As measured, GeTe (R3m) has a Poisson's ratio of 0.27 (resonant ultrasound spectroscopy at room temperature) and a Debye temperature of 166 K (calorimetric, from liquid-helium-range heat capacity). As measured, GeTe (rhombohedral, R3m) has a longitudinal speed of sound of 3.384 km/s (ceramic, 300 K, ultrasonic flaw detector) and a transverse speed of sound of 1.959 km/s (ceramic, 300 K, ultrasonic flaw detector). DFT-PBE gives cubic GeTe in Fm-3m an isotropic Poisson ratio (VRH) of 0.169, a polycrystalline longitudinal sound velocity of 4.130 km s⁻¹, an aggregate shear-wave velocity V_S of 2.607 km s⁻¹ and a Debye temperature derived from elastic moduli of 284.8 K.
When CeB6 (Pm-3m) is measured, the Debye temperature is 381 K (298 K, from elastic constants). DFT-PBE gives cerium hexaboride in Pm-3m, #221 an isotropic Poisson ratio (VRH) of 0.218, a polycrystalline longitudinal sound velocity of 8.213 km s⁻¹, an aggregate shear-wave velocity V_S of 4.930 km s⁻¹ and a Debye temperature derived from elastic moduli of 754.3 K.
When SrTiO3 (Pm-3m) at ambient pressure is measured, the Poisson's ratio is 0.232 (bulk). When SrTiO3 (perovskite, Pm-3m) is measured, the transverse speed of sound is 4.77 km/s (isotropic aggregate). When SrTiO3 (perovskite, cubic, Pm-3m) at ambient pressure is measured, the longitudinal speed of sound is 8.029 km/s (298 K, Hill average of single-crystal constants, ultrasonic pulse) and the Debye temperature is 689.6 K (298 K, from elastic constants, Hill average of single-crystal constants, ultrasonic pulse). DFT-PBEsol gives cubic perovskite strontium titanium oxide (at 4.5 gigapascals) an isotropic Poisson ratio (VRH) of 0.247, a polycrystalline longitudinal sound velocity of 8.400 km s⁻¹, an aggregate shear-wave velocity V_S of 4.872 km s⁻¹ and a Debye temperature derived from elastic moduli of 712.6 K.
Experimentally, Mg2SnO4 (Fd-3m) has a longitudinal speed of sound of 6.83 km/s (spinel, polycrystal) and a transverse speed of sound of 3.91 km/s (spinel, polycrystal). DFT-r2SCAN predicts that normal spinel magnesium orthostannate has an isotropic Poisson ratio (VRH) of 0.300, a polycrystalline longitudinal sound velocity of 7.235 km s⁻¹, an aggregate shear-wave velocity V_S of 3.870 km s⁻¹ and a Debye temperature derived from elastic moduli of 574.4 K.
DFT-r2SCAN predicts that ThPt2 in Fd-3m, #227 has an isotropic Poisson ratio (VRH) of 0.328, a polycrystalline longitudinal sound velocity of 4.019 km s⁻¹, an aggregate shear-wave velocity V_S of 2.033 km s⁻¹ and a Debye temperature derived from elastic moduli of 250.9 K.
DFT-PBEsol gives L12 Pt3Zn in Pm-3m, #221 an isotropic Poisson ratio (VRH) of 0.350, a polycrystalline longitudinal sound velocity of 4.390 km s⁻¹, an aggregate shear-wave velocity V_S of 2.111 km s⁻¹ and a Debye temperature derived from elastic moduli of 289.4 K.
DFT (LDA) predicts that beta′-AgZn in Pm-3m, #221 has an isotropic Poisson ratio (VRH) of 0.395.
As measured, HfC (Fm-3m) has a Poisson's ratio of 0.16 and a Debye temperature of 553 K (from elastic constants, per gram-atom basis, average or preferred value). DFT-PBE predicts that rock-salt hafnium monocarbide has an isotropic Poisson ratio (VRH) of 0.191, a polycrystalline longitudinal sound velocity of 6.214 km s⁻¹, an aggregate shear-wave velocity V_S of 3.842 km s⁻¹ and a Debye temperature derived from elastic moduli of 543.9 K.
DFT-PBE gives Li2Y in Fd-3m, #227 an isotropic Poisson ratio (VRH) of 0.324, a polycrystalline longitudinal sound velocity of 4.081 km s⁻¹, an aggregate shear-wave velocity V_S of 2.081 km s⁻¹ and a Debye temperature derived from elastic moduli of 241.7 K.
DFT-PBE gives TiPtSi in F-43m, #216 (in the TiNiSi lattice) an isotropic Poisson ratio (VRH) of 0.387, a polycrystalline longitudinal sound velocity of 6.518 km s⁻¹, an aggregate shear-wave velocity V_S of 2.797 km s⁻¹ and a Debye temperature derived from elastic moduli of 386.7 K.
DFT-PBEsol predicts that half-Heusler LiMgBi has an isotropic Poisson ratio (VRH) of 0.229, a polycrystalline longitudinal sound velocity of 3.529 km s⁻¹, an aggregate shear-wave velocity V_S of 2.093 km s⁻¹ and a Debye temperature derived from elastic moduli of 233.9 K.
Experiment gives ScN (Fm-3m) a Debye temperature of 721 K. DFT-PBEsol gives rock-salt scandium mononitride in Fm-3m, #225 an isotropic Poisson ratio (VRH) of 0.190, a polycrystalline longitudinal sound velocity of 9.978 km s⁻¹, an aggregate shear-wave velocity V_S of 6.174 km s⁻¹ and a Debye temperature derived from elastic moduli of 907.9 K.